DFT results

Sc5Rh4Sn [P4/mmm] by PET-OMAD-S (machine-learned potential) -> elastic constant C44 46.39 GPa, Hill-averaged Poisson ratio 0.314, longitudinal sound velocity vl (polycrystalline) 4.941 km s⁻¹, transverse sound velocity vt of the polycrystalline aggregate 2.571 km s⁻¹, elastic Debye temperature θD 330.8 K
RaBiO2I (100) surface [Cmcm], film thickness 9.2 Å by GGA-PBEsol -> avg. NN distance rNN 2.513 Å, film thickness (nucleus to nucleus) 8.686 Å, minimum nearest-neighbour distance 2.092 Å
Ta2WMoS8 [P3m1], neutral antisite Mo on the Ta sublattice (site 1 of 2), 48-atom supercell, elemental reference states by rVV10 -> E_f 0.48 eV
MgZn2O3 [P-3m1], (10-10) surface, 10.4 Å film by GGA-PBEsol -> EA 5.19 eV
AlB2AsPSb [Cm] by r2SCANh -> mean atomic volume 17.4 A^3/atom
Mg2ScTi3S8 [R-3m], Se substituting for S (next to 1 Mg and 3 Ti), 1 in 16 by mBEEF (remark: doubtful: it includes the strain energy of another functional's geometry) -> ΔE_sub 0.49 eV
rubidium nickel tribromide (11-20) surface [P6_3/mmc], film thickness 7.2 Å by r2SCAN meta-GGA (remark: not the ground state) -> magnetic moment 0.40 μB per atom
Y3Cu4Si2 (001) surface [C2/m], film thickness 15.3 Å by HSE06 hybrid DFT (remark: doubtful: it includes the strain energy of another functional's geometry) -> E_surf 1.18 J/m^2
Mg2Al2Se3Te2 [P-3m1], neutral Se vacancy (6-fold site), cell size N_atoms = 36 by PBE0 -> computed maximum bandgap in the neighbourhood of the Fermi energy 1.432 eV, computed energy gap between occupied and unoccupied states 0.839 eV
Al2PAs (11-20) surface [R-3m], film thickness 3.6 Å by r2SCAN+D4 -> computed band gap 0.45 eV
Ti4Al (100) surface [Imma], film thickness 4.4 Å by r2SCAN+D3(BJ) -> work function φ 4.23 eV
ScNi5Al4 [P4/mmm], Cu substituting for Ni (14-fold site), 1 in 20 by DFT-LDA -> electronic density of states near the Fermi level (within about 0.4 eV) 0.497 states/eV per atom
MoIr3Al2 (110) surface [P4/mmm], film thickness 8.1 Å by DFT-LDA -> work function φ 5.12 eV
BaSrMnO4 [I4mm], substitutional Pb on the Sr site, 1/4 substitution by PBEsol+DMFT -> highest long-lived on-site d-electron moment in the paramagnetic (PM) phase 2.956 μ_B, highest instantaneous on-site magnetic moment of the d electrons 3.157 μ_B
TiNbAlN [P-6m2], neutral N vacancy, 32-atom supercell, elemental reference states by r2SCAN meta-GGA -> E_f 3.59 eV
TaNbCo3Cu [Amm2], Mo substituting for Ta, 1 in 6 by PET-OMAD-S (machine-learned potential) -> ΔE_sub 0.50 eV
Cu3In (0001) surface [P6_3/mmc], film thickness 8.6 Å by PET-OMat-S (machine-learned potential) -> E_surf 1.05 J/m^2
LuNi4Cd [F-43m], neutral antisite Ni on the Cd sublattice, 24-atom supercell, elemental reference states by SevenNet-l3i5 (machine-learned potential) -> E_f 0.47 eV
Na4OI2 (100) surface [I4/mmm], film thickness 11.6 Å by r2SCAN+D4 -> EA 1.87 eV
CsRbHgF6 [P3m1], neutral native F interstitial, 27-atom supercell, elemental reference states by r2SCAN meta-GGA (remark: doubtful: the cells may differ in a second way, such as a distortion that only some of them made, so their differences needn't come from the stated change) -> E_f 0.12 eV
Pt5SbSi [P4/mmm] by GGA-PBEsol -> electronic density of states near the Fermi level (within about 0.4 eV) 0.454 states/eV per atom
BaMgAu2, (11-20) film, about 14 Å thick (on the ordered crystal's own axes), with Cu for the outermost Au by HSE06 hybrid DFT -> work function φ 2.98 eV
InAl3P2As2 [P3m1] by GW (G₀W₀@r2SCAN) -> computed maximum bandgap in the neighbourhood of the Fermi energy 2.152 eV, computed energy gap between occupied and unoccupied states 2.152 eV
Sb2SSe2 [R-3m] by HSEsol -> computed smallest valence-to-conduction band gap at the same k-point 0.306 eV [measured: Sb2SSe2 (alloy, Pnma): band gap 1.25 eV (nanostructure, optical absorption)]
Pt5Zn4Ga (101) surface [P4/mmm], film thickness 5.6 Å by HSE06 hybrid DFT (remark: doubtful: it includes the strain energy of another functional's geometry) -> E_surf 1.58 J/m^2
NaLiTeF6 [P312] by WC (remark: doubtful: the cell is unstable against strain in DFT) -> bulk modulus K 35 GPa
zinc blende magnesium selenide by WC -> mean atomic volume 26.2 A^3/atom
Bi2Te3-type indium(III) telluride, substitutional Sn on the In site, 1/14 substitution by r2SCAN+D3(BJ) -> ΔE_sub 0.21 eV
LaAg2Zn2 (100) surface [I4/mmm], film thickness 4.3 Å by r2SCAN+SOC -> work function φ 3.73 eV
Cd2HgTe3, (100)-oriented film, film thickness ca. 14 Å, Miller–Bravais indices {11-20} in the underlying hexagonal lattice by PBEsol+D3 -> EA 3.98 eV
SrS3 [Aea2], (100) surface, 6.7 Å film by HSE06 hybrid DFT -> E_surf 0.26 J/m^2
Na2TiF6 [P-31m], neutral Li interstitial, 27-atom cell by SOGGA -> net spin magnetic moment per cell 1 μ_B, max. atomic spin moment ms 0.309 μ_B